Calculations on the (11-20) surface of CuPt-ordered InGaP2 (R3m) (6.0 Å film) with r2SCAN meta-GGA yield an electron affinity of 4.72 eV.
Calculations on SrSnP (100) (P4/nmm) (4.3 Å slab) with r2SCAN meta-GGA yield a calculated E_g of 0.00 eV. Experimentally, bulk SrSnP (P4/nmm) has a band gap of 0 eV (a metal, no gap).
With HSE06 hybrid DFT, we obtain for the (100) surface of ZrO2 (Pca21) (10.6 Å film) (remark: doubtful: the cells may differ in a second way, such as a distortion that only some of them made, so their differences needn't come from the stated change) an ionization potential of 8.14 eV.
Calculations on fluorite CdF2 (111) (15.9 Å slab) with HSE06@PBE yield a calculated minimum direct band gap of 5.303 eV. Measurements on bulk CdF2 (Fm-3m) find a smallest direct gap of 8.4 eV.
With r2SCAN meta-GGA, we obtain for a two-dimensional structure of In4TeSe2S (remark: doubtful) an ionization potential of 6.17 eV.
Calculations on a sulfur substitutional on iodine in NaCl-type TlI (1 out of 16) with DFT (PBE) yield a lattice parameter along the a axis of 7.023 angstrom, a mean distance between the dopant and its 6 nearest neighbours of 3.075 angstrom and a change in average atomic volume of -3.865 %.
Calculations on an oxygen substitutional on nitrogen in Li3N-type Na3N (1 out of 8) with r2SCAN meta-GGA (remark: doubtful: it includes the strain energy of another functional's geometry) yield a substitution energy of -4.22 eV.
Calculations on ScVAlAs (100) (Pmn2_1) (7.5 Å slab) with DFT (PBEsol) yield a vacuum work function of 3.81 eV.
Calculations on NaY2ScS4 (010) (C2/m) (9.7 Å slab) with PET-OMat-S (machine-learned potential) yield a γ_surf of 0.88 J/m^2.
With GFN1-xTB (tight binding), we obtain for InGa3Al3P7 (Cm) a bulk modulus K of 71 GPa.
With MS2, we obtain for HfSi2O6 (C2) an electron effective mass of 0.53 m₀.
Calculations on the (110) surface of rock-salt BaS (Fm-3m) (17.8 Å film) with PBE0@PBE yield a calculated minimum direct band gap of 3.442 eV. In experiments on bulk BaS (NaCl type, Fm-3m), the smallest direct gap is 3.94 eV (single crystal, 2 K, direct gap at X point).
Calculations on LaCo2Ge (R-3m) with SevenNet-0 (machine-learned potential) (remark: without LO-TO splitting) yield a highest-frequency Γ mode without LO–TO splitting of 247 cm^-1.
Calculations on a thin (101)-oriented layer of Sc2BiO4Br (≈7-Å-thick layer, indices in the ordered crystal's lattice basis) with HSEsol yield an electron affinity of 2.18 eV.
Calculations on P substituting for N (site 1 of 4) in Ga3AlN4 (P3m1) (1 in 16) with DFT (PBE) (remark: doubtful: it includes the strain energy of another functional's geometry) yield a substitution energy of 2.80 eV.
With DFT (PBEsol), we obtain for InGaAs2 (100) (Pmn2_1) (4.2 Å slab) a γ_surf of 0.49 J/m^2.